{"compound": "monoclinic InGa3As3Sb (010) surface", "space_group": "Cm", "system": "4.2 Å slab", "method": "WC", "ionization energy [eV]": 5.13}
{"compound": "chalcopyrite MgSiP2 (110) surface", "system": "8.1 Å slab", "method": "GGA-PBEsol", "ionization energy [eV]": 5.40}
{"compound": "double perovskite Sr2ZnWO6 (010) surface", "space_group": "P21/c", "system": "8.4 Å slab", "method": "GGA-PBEsol", "ionization energy [eV]": 5.86}
{"compound": "epsilon-InSe", "space_group": "P-6m2", "system": "sheet, 2 layers", "method": "r²SCAN", "ionization energy [eV]": 5.91}
{"compound": "Cd3S2Se", "space_group": "Imm2", "system": "(010) surface, 12.6 Å film", "method": "HSE", "ionization energy [eV]": 6.37}
{"compound": "monoclinic Ga3AlPAs3 (010) surface", "space_group": "Cm", "system": "6.0 Å slab", "method": "GGA-PBEsol", "ionization energy [eV]": 5.19}
{"compound": "orthorhombic InGa2P3 (010) surface", "space_group": "Imm2", "system": "5.9 Å slab", "method": "GGA-PBEsol", "ionization energy [eV]": 5.35}
{"compound": "hexagonal ZnTiO3 (0001) surface", "system": "18.4 Å slab", "method": "DFT-LDA", "ionization energy [eV]": 6.64}
{"compound": "PbCl2", "system": "atomically thin sheet", "method": "HSEsol", "ionization energy [eV]": 7.95}
{"compound": "NaCl", "system": "(110) film, about 8 Å thick", "method": "LAK", "ionization energy [eV]": 6.78}
{"compound": "rhombohedral ZnCl2", "space_group": "R-3m", "system": "atomically thin sheet, 4 layers thick", "method": "PBE+D3(BJ)", "ionization energy [eV]": 7.79}
{"compound": "hexagonal HfS2", "space_group": "P63mc", "system": "atomically thin sheet, 4 layers thick", "method": "r2SCAN+rVV10", "remark": "doubtful", "ionization energy [eV]": 6.55}
{"compound": "KCl (001) surface", "system": "15.6 Å slab", "method": "GGA-PBEsol", "ionization energy [eV]": 6.25, "experiment": "KCl (Fm-3m): ionisation energy 8.72 eV (photoelectric threshold)"}
{"compound": "orthorhombic SrBiO2I (100) surface", "space_group": "Cmcm", "system": "11.7 Å slab", "method": "GGA-PBE", "ionization energy [eV]": 5.82}
{"compound": "rhombohedral YInAl2N4 (11-20) surface", "space_group": "R3m", "system": "7.8 Å slab", "method": "GGA-PBE", "ionization energy [eV]": 3.78}
{"compound": "BN", "space_group": "P-6m2", "system": "sheet, 2 layers", "method": "DFT-LDA", "remark": "doubtful", "ionization energy [eV]": 6.15}
{"compound": "hexagonal Li3As (11-20) surface", "space_group": "P6/mmm", "system": "9.0 Å slab", "method": "PBE+D3(BJ)", "ionization energy [eV]": 3.86}
{"compound": "TiO2", "space_group": "Pnma", "system": "(001) surface, 18.0 Å film", "method": "LDA+U", "ionization energy [eV]": 6.63, "experiment": "TiO2 (P42/mnm): ionisation energy 7.36 eV (single crystal, (001) face, photoelectron spectroscopy)"}
{"compound": "cubic Si (110) surface", "space_group": "Ia-3", "system": "H-terminated 9.3 Å slab", "method": "r²SCAN", "ionization energy [eV]": 4.67}
{"compound": "monoclinic Sb4S3Te3", "space_group": "Cm", "system": "atomically thin sheet, 2 layers thick", "method": "HSE06@PBE", "remark": "doubtful", "ionization energy [eV]": 5.81}
{"compound": "BiInSe3", "space_group": "P21/m", "system": "sheet, 2 layers", "method": "PBE0@PBE", "ionization energy [eV]": 6.20}
{"compound": "trigonal InAl2NP2 (11-20) surface", "space_group": "P3m1", "system": "7.5 Å slab", "method": "DFT-LDA", "ionization energy [eV]": 5.39}
{"compound": "ZnO (10-10) surface", "system": "5.7 Å slab", "method": "GGA-PBE", "ionization energy [eV]": 5.84, "experiment": "ionisation energy 7.82 eV ((10-10) face)"}
{"compound": "CdTiBr3Cl3", "system": "sheet", "method": "HSE03", "ionization energy [eV]": 7.92}